compound, symmetry, system, observed, method, remark, result
wurtzite AlAs, P63mc, -, "AlAs (zincblende, F-43m): smallest direct gap = 3.14 eV (300 K, transmission)", hybrid DFT (HSE06), -, calculated minimum vertical gap between the valence and conduction bands 2.53 eV
SnCuCaS₂, R3̄m, -, -, DFT (r2SCAN), -, enthalpy of formation -0.96 eV/atom
BaZr2F10, C2/c, -, volume = 14.96 Å³/atom (diffraction), DFT (r2SCAN), -, V/N 15.4 Å³/atom
Ti9SnSi2C6, P-3m1, -, -, DFT (r2SCAN), -, calculated VBM–CBM gap 0.00 eV
BiTa3O9, P21/m, -, -, GW (G₀W₀@r2SCAN), -, calculated VBM–CBM gap 4.56 eV
Fe2P-type HfO₂, -, no spin, "HfO2 (phase not stated): density = 10.108 g/cm³ (X-ray diffraction), cohesive energy = 7.98 eV per atom (atomization enthalpy at 298 K, from measured heats, thermochemical cycle)", DFT (r2SCAN), -, density 11.98 g/cm³; E_coh 7.71 eV/atom
MnThO3, Pnma, (120) surface, -, r2SCAN+U, -, surface formation energy 1.15 J/m²
CuSrSF, P4/nmm, -, -, DFT (r2SCAN), -, density 5.01 g/cm³; energy above the convex hull of competing phases -17 meV atom⁻¹; E_coh 4.69 eV/atom
FeYbO₃, R3c, -, "FeYbO3 (orthorhombic, Pnma): optical gap = 2.1 eV", hybrid DFT (HSE06), -, calculated minimum vertical gap between the valence and conduction bands 3.94 eV
cubic Si₃N₄, -, (311) face, "Si3N4 (phase not stated): mean surface energy = 1.8 J/m² (powder, clean, not oxidised)", DFT (r2SCAN), -, surface formation energy 2.96 J/m²
GeTaO₄, C2/c, -, -, DFT (r2SCAN), -, density 7.55 g/cm³; energy above the convex hull of competing phases 56 meV atom⁻¹; E_coh 6.30 eV/atom
SnCrSrAs₂, Cmcm, -, -, DFT (r2SCAN), -, magnetic moment per atom 0.00 Bohr magnetons per atom
Zn₃TeO₄Se₂, P4mm, -, -, r2SCAN+rVV10, -, V/N 17.1 Å³/atom
ZnAl2S4, R3, -, ZnAl2S4 (Fd-3m): volume = 17.88 Å³/atom (diffraction), DFT (r2SCAN), -, V/N 27.0 Å³/atom
Re₄Cu₃CaO₁₂, Im3̄, -, -, r2SCAN+U, -, bulk modulus B_0 237 GPa
Ni2Ga2O5, P-1, -, -, r2SCAN+U, the magnetic order is undecided, magnetic moment per atom 0.11 Bohr magnetons per atom
Ti₇LaO₁₂, Cc, -, -, r2SCAN+U, -, calculated minimum vertical gap between the valence and conduction bands 1.27 eV
Fe2SBr2, C2/m, -, -, r2SCAN+rVV10, -, density 4.84 g/cm³; energy above the convex hull of competing phases 66 meV atom⁻¹; E_coh 3.74 eV/atom
Sn₂Mn₃Tc₃, Amm2, -, -, DFT (r2SCAN), -, density 9.03 g/cm³; energy above the convex hull of competing phases 86 meV atom⁻¹; E_coh 4.33 eV/atom; DOS(E_F) 0.63 per eV per atom
Mn₃CuLiSe₄, P4̄2m, -, -, DFT (r2SCAN), -, bulk modulus B_0 49 GPa
Mo₆Sr₈O₂₁, P1, -, -, DFT (r2SCAN), -, magnetic moment per atom 0.00 Bohr magnetons per atom
AgRu₂P₃, Pm, -, -, r2SCAN+rVV10, -, density 7.60 g/cm³; energy above the convex hull of competing phases 84 meV atom⁻¹; E_coh 5.01 eV/atom; DOS(E_F) 0.23 per eV per atom
Sn₂FeZr, Pmma, -, -, DFT (r2SCAN), -, V/N 20.3 Å³/atom
Cu₅Te₂F, P3̄m1, -, -, r2SCAN+rVV10, -, magnetic moment per atom 0.00 Bohr magnetons per atom
VSiO₃, C2/c, (221̄) face, -, r2SCAN+U, -, ionization potential 4.37 eV
MgCrC₂O₆, C2, -, -, r2SCAN+U+rVV10, -, density 3.38 g/cm³; energy above the convex hull of competing phases 76 meV atom⁻¹
Si2O3I2, C2, -, -, hybrid DFT (HSE06), -, calculated minimum vertical gap between the valence and conduction bands 5.33 eV
Fe8Rh7Ag, Pm-3m, (110) surface, -, DFT (r2SCAN), -, surface formation energy 1.94 J/m²
L10 PdNi, -, (201) face, -, DFT-PBEsol, -, surface formation energy 2.10 J/m²
Si₂Te₃, P6₁22, -, "Si2Te3 (P-31c): formation enthalpy = -18.6 kcal/mol, or -0.161 eV/atom (298 K)", rev-vdW-DF2, -, enthalpy of formation -0.02 eV/atom
Be₄SiC₃, I4̄m2, -, -, "diffusion Monte Carlo on cohesion (with LDA's fixed nodes, against r2SCAN)", -, DMC correction to E_coh -0.20 eV/atom
Sc₃TmO₆, Ia3̄, -, -, DFT (r2SCAN), -, density 5.35 g/cm³; energy above the convex hull of competing phases 20 meV atom⁻¹